Calculated properties

compound; space group; system; functional; remark; volume [Å³/atom]; experiment
SrCdSi; P6_3/mmc, hexagonal; -; BEEF-vdW; -; 27.2; -
PbSe2 (lead diselenide); I4/mcm, tetragonal; at 0.5 GPa; SOGGA; -; 25.5; -
MgZn3O4; P-43m, cubic; -; HISS; -; 11.7; -
Cr4N; Cmmm; at 2.5 GPa; DFT-HSE06; -; 10.0; -
YAg; Cmcm, orthorhombic; -; PET-OMAD-S (machine-learned potential); -; 23.7; YAg (Pm-3m): volume = 23.70 Å³/atom (diffraction)
HfNi2Si2; I4/mmm, tetragonal; at 15 GPa; DFT (LDA); -; 12.1; -
Zn2SSe; P3m1, trigonal; under uniaxial strain of +0.75% in the [0001] direction; DFT-PBEsol; -; 20.8; -
NbAl2Mn3; P4/mmm, tetragonal; -; rMS-RPBEl; doubtful; 13.9; -